Calculated properties

CaIrO3 in Cmcm / DFT (r2SCAN) / calculated energy gap: 0.00 eV; vs experiment: band gap = 0.34 eV (post-perovskite, resistivity)
Ho2Ni3Ir in R-3m / DFT (r2SCAN) (remark: 4f levels left out) / calculated energy gap: 0.00 eV
Ho2Ni2In in P4/mbm / DFT (r2SCAN) (remark: 4f levels left out) / calculated energy gap: 0.00 eV
LiZrGa2 in P4/mmm / DFT (r2SCAN) / calculated energy gap: 0.00 eV
TiPdAu2 in Pmmn / DFT (r2SCAN) / calculated energy gap: 0.00 eV
Tl2Sr3O6 in Pbam / hybrid DFT (HSE06) / calculated energy gap: 1.83 eV
NaIn2AsSe2 in I-4m2 / hybrid DFT (HSE06) / calculated energy gap: 1.34 eV
Sc4C3 in I-43d / HSE06+D3 / calculated energy gap: 0.87 eV